First-principles data

formula	space group	method	atomic volume [Å³ per atom]	experiment
Nb3GaC	Cmcm, no. 63	r2SCAN meta-GGA	14.9	-
NaCoInF6	P-31c, no. 163	r2SCAN+U	13.6	-
RbVS3	Cmc21	r2SCAN+rVV10	24.9	-
Ti3PdZn2	Pmmm, no. 47	r2SCAN meta-GGA	15.4	-
BaAlB4O8(OH)·H2O	C2/c, no. 15	r2SCAN meta-GGA	10.6	-
Ti3VAl2C2	P3m1, no. 156	r2SCAN meta-GGA	13.3	-
Fr3InGa8	I-4m2, no. 119	r2SCAN meta-GGA	28.2	-
Ti3ZnN	P63/mmc, no. 194	r2SCAN meta-GGA	13.6	-
Ba2Cu2Te4O11Br2	P-1, no. 2	r2SCAN meta-GGA	17.9	-
Ca5FePb3	P63/mcm, no. 193	r2SCAN meta-GGA	29.3	-
SrCe2ZnN4	Cmcm, no. 63	r2SCAN meta-GGA	15.6	-
TlHP2O7	P21/c, no. 14	r2SCAN meta-GGA	12.9	volume = 12.65 Å³/atom (295 K, diffraction)
C16H12Br2N2	Cc, no. 9	r2SCAN+rVV10	10.8	-
Ag2Se2O7	P21/c, no. 14	r2SCAN meta-GGA	15.1	-
CoVAsO6	P-31c, no. 163	r2SCAN+U	10.0	-
HfZrPdCu	Amm2, no. 38	r2SCAN meta-GGA	18.0	-